BaInP (I41md), at 1.5 GPa by DFT (LDA) -> V/N 27.4 Å3/atom
InSc3N4 (P-6m2) by GW (G0W0@PBE) -> calculated band gap E_g 1.99 eV
WVZr (No. 74), (001) plane strained biaxially by -0.5% by PET-MAD-S 1.6 (machine-learned potential) -> total energy per atom referenced to zero strain 0.618 meV atom⁻¹, avg. in-plane stress (+ = tension) -1.136 GPa
rock-salt AgBr, pressurized to 6 GPa by DFT-PBEsol -> V/N 21.0 Å3/atom [experimental value: AgBr (Fm-3m) at ambient pressure: volume 24.04 Å³/atom (diffraction)]
Li3Ti (No. 221) by DFT-r2SCAN -> calculated band gap E_g 0.00 eV
Zn4CdMgO6 (No. 156) by DFT-PBE -> lattice parameter a 3.335 angstrom, unit-cell edge length c 16.28 angstrom, crystal density 5.233 g/cm³, average nearest-neighbor distance 2.013 angstrom
Cu3S2Se (No. 187), (0001) plane strained biaxially by -3% by DFT-PBEsol -> strain perpendicular to the (0001) plane 1.598 %
Pd3Co5Si2Ge2 (No. 25) by AM05 -> calculated band gap E_g 0.00 eV
PtZrSi (No. 93) by SevenNet-0 (machine-learned potential) -> max. Γ phonon freq. (computed cell) 287.3 cm⁻¹, E − E(F-43m ordering) 308.6 meV atom⁻¹
AuNaCs2Cl6 (No. 139), (110) plane strained biaxially by +1.2% by DFT-PBE -> lattice parameter a 7.432 angstrom, unit-cell edge length c 12.06 angstrom, crystal density 3.483 g/cm³, average nearest-neighbor distance 2.701 angstrom, smallest first-neighbour distance of chlorine 2.334 angstrom, maximum distance from Cl to its first-shell neighbors 2.619 angstrom
FeHI (No. 194) by DFT-r2SCAN (remark: not the ground state) -> magnetization M 1.12 μB/atom
wurtzite CdS (P63mc) by CHGNet 0.3.0+D3(BJ) (machine-learned potential) (remark: without LO-TO splitting) -> highest phonon wavenumber at q = 0 (without LO–TO splitting) 288 cm⁻¹ [experimental value: CdS (F-43m): highest zone-centre phonon 246 cm⁻¹ (film, 4.1 nm, 100 K, in situ resonant Raman)]